CuF (space group F-43m)
functional: vdW-DF-cx
magnetization M: 0.00 Bohr magnetons per atom

α-BeH2
functional: revTPSS
G (polycrystalline average): 26.8 GPa
isotropic Young's modulus: 57.8 GPa
isotropic transverse contraction ratio: 0.0793
C11: 42.7 GPa
C12: -3.1 GPa
C13: 0.2 GPa

CSnTi2 MAX phase (space group #194)
functional: BLYP
incompressibility: 118 GPa
experiment: bulk modulus = 152 GPa (211 MAX phase, hexagonal, powder, 300 K, high-pressure synchrotron XRD in DAC)

CdI2-type VCl2 (space group P-3m1)
functional: BEEF-vdW
calculated energy gap: 1.62 eV

C14 HfMn2
functional: r2SCAN+D4
unit-cell parameter a: 5.140 Å
c-axis lattice parameter: 8.238 Å
experiment: a = 5.007, c = 8.237 Å (MgZn2 type (C14))

α-Zn3P2 (space group P42/nmc)
functional: BEEF-vdW
calculated energy gap: 0.42 eV
experiment: band gap = 1.51 eV (300 K)

monoclinic CuO (space group C2/c)
functional: r2SCAN0
unit-cell parameter a: 4.557 Å
lattice constant b: 3.519 Å
c-axis lattice parameter: 5.125 Å
β angle: 97.19 deg
experiment: a = 4.684, b = 3.423, c = 5.129 Å (monoclinic tenorite, 300 K, X-ray diffraction, on the paper's own axes)

γ′-AlNi3
functional: optB86b-vdW
E_form: -0.44 eV per atom
experiment: formation enthalpy = -150.8 kJ/mol (α')

Ga2O4Zn spinel
functional: r2SCAN0
unit-cell parameter a: 8.270 Å
experiment: a = 8.34 Å (H1_1 (spinel type), diffraction)

monoclinic Ba3V4O13 (barium vanadium oxide) (space group #15)
functional: PBE+D3
calculated energy gap: 2.99 eV

monoclinic TaCl4 (tantalum chloride) (space group #12)
functional: r2SCAN+rVV10
E_form: -1.63 eV per atom
experiment: formation enthalpy = -705 kJ/mol (monoclinic, 298 K)

HoRh (space group Pm-3m)
functional: BEEF-vdW
atomic volume: 20.0 Å3/atom
experiment: volume = 19.44 Å³/atom (diffraction)

orthorhombic intermetallic YGa (space group #63)
functional: r²SCAN
E_form: -0.76 eV per atom
experiment: formation enthalpy = -140 kJ/mol (powder, high-temperature direct synthesis calorimetry)

fluorite CeO2
functional: r2SCANh
electronic part of the relative permittivity (εel): 6.14
experiment: electronic permittivity = 5.31 (single crystal, transmissivity and reflectivity)

rock-salt BaSe (space group Fm-3m)
functional: revPBE
G (polycrystalline average): 20.0 GPa
isotropic Young's modulus: 49.9 GPa
isotropic transverse contraction ratio: 0.246
C11: 70.8 GPa
C12: 13.8 GPa
C13: 13.8 GPa

marcasite-type CrSb2
functional: RPBE
longitudinal sound velocity: 4.13 km s⁻¹
shear wave velocity: 2.46 km s⁻¹
T_Debye: 279 K
experiment: Debye temperature = 290 K (marcasite/loellingite type, 90 K, calorimetric, maximum of the temperature-dependent Debye temperature)